{"compound": "tetragonal RuNiAl₃", "space_group": "I4mm", "system": "(110)-plane biaxial strain: +2%, cell clamped out of plane", "method": "SevenNet-l3i5 (machine-learned potential)", "energy relative to the unstrained cell [meV/atom]": 10.43, "mean in-plane stress, positive in tension [GPa]": 6.017}
{"compound": "ZrTaW2N4", "space_group": "R-3m", "method": "PET-OMAD-S (machine-learned potential)", "remark": "without LO-TO splitting", "highest zone-center phonon frequency [cm⁻¹]": 590}
{"compound": "tetragonal La₂PbGeO₆", "space_group": "P4/mmm", "method": "DFT-PBEsol", "remark": "without LO-TO splitting", "highest zone-center phonon frequency [cm⁻¹]": 680}
{"compound": "orthorhombic MoWO₅", "space_group": "Amm2", "system": "at the lattice parameters of TiWO₅", "method": "DFT-PBE", "density of states within about 0.2 eV of the Fermi level [states/eV per atom]": 0.422}
{"compound": "monoclinic Sc₃InN₄", "space_group": "P2₁/m", "method": "mBJ", "hole mass (harmonic mean over directions) [m_e]": 0.603}
{"compound": "tetragonal silicon dioxide", "space_group": "I4/mcm", "method": "PBE+D3(BJ)", "remark": "without LO-TO splitting", "highest zone-center phonon frequency [cm⁻¹]": 1016, "observed": "SiO2 (P42/mnm): highest zone-centre phonon 966.2 cm⁻¹ (Raman)"}
{"compound": "monoclinic VTi₃Si₃Ge", "space_group": "Pm", "method": "PET-OMAD-S (machine-learned potential)", "shear modulus (Hill average) [GPa]": 51.04, "Young's modulus (Hill average) [GPa]": 135.5, "Poisson's ratio (Hill average)": 0.327, "longitudinal speed of sound in a polycrystal [km/s]": 6.220, "transverse speed of sound in a polycrystal [km/s]": 3.151, "elastic Debye temperature [K]": 434.4}
{"compound": "trigonal Nb₄BCS₂", "space_group": "P3̄m1", "method": "DFT-PBEsol", "lattice constant a [Å]": 3.298, "lattice constant c [Å]": 11.50, "density [g/cm³]": 7.028, "mean distance to the nearest neighbour [Å]": 2.305}